{"compound": "BaCuF4", "space_group": "P4/mbm, #127", "method": "PBEsol", "calculated band gap [eV]": 1.10}
{"compound": "As2Se3", "space_group": "Pnma", "method": "HSE06+D3(BJ)", "calculated smallest direct gap [eV]": 1.112, "measured": "As2Se3 (phase not stated): smallest direct gap 2.2 eV (single crystal, optical absorption and photoconduction)"}
{"compound": "Sn2Ge3", "space_group": "Imm2", "method": "optB88-vdW", "volume [Å³/atom]": 29.5}
{"compound": "ReMo2Mn", "space_group": "F-43m", "method": "MS2", "remark": "not the ground state", "density of states within about 0.2 eV of the Fermi level [states/eV per atom]": 0.644, "mean Fermi velocity [10⁵ m/s]": 2.824, "spin polarisation near the Fermi level [%]": 33.70, "largest spin moment on one atom [μB]": 2.700}
{"compound": "Y2ScCu3O6", "space_group": "C2/m, #12", "method": "HSE06", "calculated smallest direct gap [eV]": 3.869}
{"compound": "In4As3N", "space_group": "Pm-3m, #221", "method": "rev-vdW-DF2", "remark": "doubtful: the cell and its end members may not have kept one structure", "energy of mixing from InN and InAs in the Fm-3m structure [meV/atom]": 267.6}
{"compound": "FeRhAl2", "space_group": "P4/mmm", "method": "TPSS", "remark": "doubtful: it includes the strain energy of another functional's geometry", "formation energy [eV/atom]": -0.72}
{"compound": "CdSn3Se4", "space_group": "P4/mmm", "method": "PET-OMat-S (machine-learned potential)", "elastic constant C44 [GPa]": 13.09, "Poisson's ratio (Hill average)": 0.297, "longitudinal speed of sound in a polycrystal [km/s]": 3.615, "transverse speed of sound in a polycrystal [km/s]": 1.942, "elastic Debye temperature [K]": 215.7}
{"compound": "Pb4MgSe2Te3", "space_group": "R3m, #160", "method": "PBEsol", "formation energy [eV/atom]": -0.53}
{"compound": "Ti4WRu3", "space_group": "I4/mmm, #139", "method": "SevenNet-l3i5 (machine-learned potential)", "remark": "without LO-TO splitting", "highest zone-center phonon frequency [cm-1]": 314}
{"compound": "SrCO3", "space_group": "R3m, #160", "system": "-0.75% uniaxial strain along [0001]", "method": "PBEsol", "volume [Å³/atom]": 12.6, "measured": "unstrained SrCO3 (Pnma): volume 12.76 Å³/atom (diffraction)"}
{"compound": "IrAg2CuAl4", "space_group": "P3m1, #156", "method": "OFR2", "density of states within about 0.2 eV of the Fermi level [states/eV per atom]": 0.234}